AgBi2F12 (P-1): calculated and measured properties

### Volume
| source | value | notes |
|---|---|---|
| PBE | 17.98 Å³/atom | calculated |
| r2SCAN+D4 | 14.63 Å³/atom | calculated |
| r2SCAN+rVV10 | 14.24 Å³/atom | calculated |
| expt. | 15.20 Å³/atom | diffraction |